Calculated properties

Within DFT (LDA), cubic AgBC₄N₄ (P4̄3m) is found to have an atomic volume of 17.9 Å³/atom.
tetragonal potassium sodium cadmium telluride KNaCdTe₂ (I4̄m2) was studied in PET-OMAD-S (machine-learned potential), where its atomic volume equals 32.6 Å³/atom.
Within r2SCAN+SOC, PdAg3 (I4/mmm) is found to have an atomic volume of 16.6 Å³/atom.
Mn2Ni3Cu (P4/mmm) was studied in DFT (r2SCAN), where its atomic volume equals 11.5 Å³/atom.
Within HSEsol, rock-salt ScN (Fm-3m) is found to have an atomic volume of 11.1 Å³/atom. In experiments on ScN (Fm-3m), the volume is 10.94 Å³/atom (diffraction).
tetragonal lanthanum palladium oxide La₂Pd₂O₅ (P4₂/m) was studied in CHGNet 0.3.0 (machine-learned potential), where its atomic volume equals 14.4 Å³/atom. In experiments on it, the volume is 14.05 Å³/atom (diffraction).
trigonal Ti₃AlCN (P3̄m1) was studied in PET-OMAD-S (machine-learned potential), where its atomic volume equals 12.1 Å³/atom.
tetragonal tin germanide Sn₃Ge₅ (I4̄2m) was studied in DFT (LDA), where its atomic volume equals 21.1 Å³/atom.
Within DFT (LDA), 1T-TiTe2 (P-3m1) is found to have an atomic volume of 25.4 Å³/atom. In the lab, it shows a volume of 26.76 Å³/atom (diffraction).
Within DFT (LDA), perite (PbBiO₂Cl) is found to have an atomic volume of 18.4 Å³/atom. Measurements on it find a volume of 19.49 Å³/atom (diffraction).
triclinic Cs₂V₂TeSSe₄ (P1) was studied in N12 (remark: doubtful: it relaxed to a cell whose proportions differ from the given one's by over 8%), where its atomic volume equals 31.9 Å³/atom.
Within r2SCAN50, Sn5S2Se3 (I4/mmm) is found to have an atomic volume of 27.5 Å³/atom.
tetragonal VPd intermetallic (P4/mmm) was studied in DFT (r2SCAN), where its atomic volume equals 13.9 Å³/atom.
rhombohedral PbSi₇C₈ (R3m) was studied in DFT (r2SCAN), where its atomic volume equals 11.2 Å³/atom.
hexagonal AgIn intermetallic (P6₃/mmc) was studied in DFT (LDA), where its atomic volume equals 21.3 Å³/atom.
Within hybrid DFT (HSE06), BaCaNb2B8 (Immm) is found to have an atomic volume of 11.1 Å³/atom.
Lu3Pd6Ag2Au (C2/m) was studied in PET-OMat-S (machine-learned potential), where its atomic volume equals 17.5 Å³/atom.
Within hybrid DFT (HSE06), monoclinic Sn₂GeSe₃ (Cm) is found to have an atomic volume of 26.5 Å³/atom.
tetragonal SrNi₂In₂ intermetallic (I4/mmm) was studied in DFT (r2SCAN), where its atomic volume equals 20.8 Å³/atom.
Within DFT (PBEsol), Sn5STe4 (R-3m) is found to have an atomic volume of 29.4 Å³/atom.
Within DFT (r2SCAN), MnCoIrSn (Pmmm) (remark: doubtful: it relaxed to a cell whose proportions differ from the given one's by over 8%) is found to have an atomic volume of 14.7 Å³/atom.
hexagonal BaNiCu intermetallic (P6̄m2) was studied in r2SCAN+rVV10, where its atomic volume equals 22.6 Å³/atom.
rhombohedral niobium gallium carbide Nb₂GaC (R3̄m) was studied in hybrid DFT (HSE06), where its atomic volume equals 14.5 Å³/atom.
hexagonal zirconium gold gallium nitride Zr₄AuGaN₂ (P6̄m2) was studied in DFT (PBEsol), where its atomic volume equals 15.9 Å³/atom.
Within AM05, tetragonal magnesium zinc telluride MgZnTe₂ (P4̄m2) (+1.5% (100) biaxial strain) is found to have an atomic volume of 32.2 Å³/atom.
Within vdW-DF3-opt2, cubic BaSr₂Mg intermetallic (Fm3̄m) is found to have an atomic volume of 42.5 Å³/atom.
cubic Zr₃Sn intermetallic (Pm3̄m) was studied in PBEsol+SOC, where its atomic volume equals 21.5 Å³/atom. Experimentally, Zr3Sn (Pm-3n) has a volume of 22.31 Å³/atom (diffraction).
Within PET-MAD-S 1.6 (machine-learned potential), BeZn2CdTe4 (Pm) is found to have an atomic volume of 28.4 Å³/atom.
trigonal InSiS₃ (P3̄1m) was studied in rVV10, where its atomic volume equals 22.4 Å³/atom.
ScTi (P-3m1) (2 + 2 superlattice) was studied in DFT (r2SCAN) (remark: doubtful), where its atomic volume equals 20.7 Å³/atom.
Ti2Te5Se (Pm) was studied in HSE06+D3(BJ), where its atomic volume equals 23.6 Å³/atom.
Within DFT (LDA), α-V₂O₅ (Pmmn) (+1.5% (100) biaxial strain) (remark: doubtful: it relaxed to a cell whose proportions differ from the given one's by over 8%) is found to have an atomic volume of 11.9 Å³/atom. Experiment gives unstrained V2O5 (Pmmn) a volume of 12.65 Å³/atom (diffraction).